DFT results

Compound	Space group	System	Functional	Result	experiment
Ca₂SO	No. 123	-	DFT (LDA)	calculated VBM–CBM gap 2.18 eV	-
rock-salt MgO	-	4.5 GPa	DFT-PBEsol	C44 148.6 GPa; Poisson's ratio (Voigt–Reuss–Hill average) 0.194; longitudinal wave velocity of the polycrystalline aggregate 9.850 km/s; transverse elastic wave velocity in the polycrystal 6.070 km/s; Debye temperature from elastic wave velocities 954.3 K	MgO (Fm-3m) at ambient pressure: Poisson's ratio = 0.18 (295 K, Voigt-Reuss-Hill average of measured elastic constants), Debye temperature = 946 K (limit as T approaches 0 K); MgO (periclase, Fm-3m): transverse speed of sound = 6.05 km/s (298 K, isotropic aggregate (VRH)); MgO (periclase, Fm-3m) at ambient pressure: longitudinal speed of sound = 9.692 km/s (298 K, isotropic average from single crystal, ultrasonic interferometry); MgO (rocksalt, Fm-3m) at ambient pressure: C44 = 155.7 GPa (quoted experiment)